Simulation summary

crystal, symmetry, system, functional, remark, result, measured
tetragonal La4Pd3O8, "I4/mmm, tetragonal", -, MACE-MPA-0 (machine-learned potential), without LO-TO splitting, highest optical phonon frequency at Γ 546 cm-1, -
cubic TiTaMnNi, "F-43m, cubic", "+1% biaxial strain in (001), no Poisson relaxation", r2SCAN meta-GGA, -, lowest optical-branch frequency at the BZ center (negative for an imaginary mode) 167.1 cm-1, -
rhombohedral CaAl2SnO6, "R3, rhombohedral", -, DFT (PBEsol), -, elastic constant C33 252.2 GPa; elastic constant C44 86.03 GPa; νH 0.260; polycrystalline longitudinal sound velocity 7.707 km/s; polycrystalline transverse sound velocity 4.389 km/s; Debye temperature from elastic constants 667.6 K, -
tetragonal RuRhPt4Al6, "I4/mmm, tetragonal", -, DFT (PBEsol), -, lowest optical-branch frequency at the BZ center (negative for an imaginary mode) 56.05 cm-1, -
tetragonal KBaSeCl, "P4/mmm, tetragonal", -, HSE06+BSE, -, ground-state direct-exciton binding energy 0.652 eV; first bright exciton energy EX 2.603 eV, -
tetragonal silver aluminum diselenide, "P-4m2, tetragonal", -, DFT (PBEsol), -, cell volume per atom 24.1 A^3/atom, AgAlSe2 (I-42d): volume 23.83 Å³/atom (diffraction)
orthorhombic Ti2In, "Cmcm, orthorhombic", under biaxial strain of -1.5% in the (001) plane, HSEsol, -, electronic density of states near the Fermi level (within about 0.2 eV) 0.470 states/eV per atom; E_strain 7.728 meV/atom; half-trace of the in-plane stress tensor (compression negative) -4.837 GPa, -
rhombohedral LaAlO3, R-3c, +1.2% uniaxial strain along [1-100], r2SCAN meta-GGA, -, unit cell dimension a 5.411 Å; length of lattice vector c 13.09 Å; mass per unit volume 6.472 g/cm^3; ⟨dNN⟩ 2.029 Å; minimum first-shell distance around O 1.901 Å; d_max from O to its first coordination shell 1.919 Å, "unstrained LaAlO3 (rhombohedral perovskite, R-3c): density 6.51 g/cm³; unstrained LaAlO3 (rhombohedrally distorted perovskite, R-3c): a = 3.79 Å (pseudo-cubic cell)"